Simulation summary

- B1 MgS, at 10 GPa: PBEsol volume 15.7 Å³ per atom [experiment: MgS (Fm-3m) at ambient pressure: volume = 17.61 Å³/atom (diffraction)]
- monteponite (CdO): r2SCAN volume 13.0 Å³ per atom [experiment: volume = 12.94 Å³/atom (diffraction)]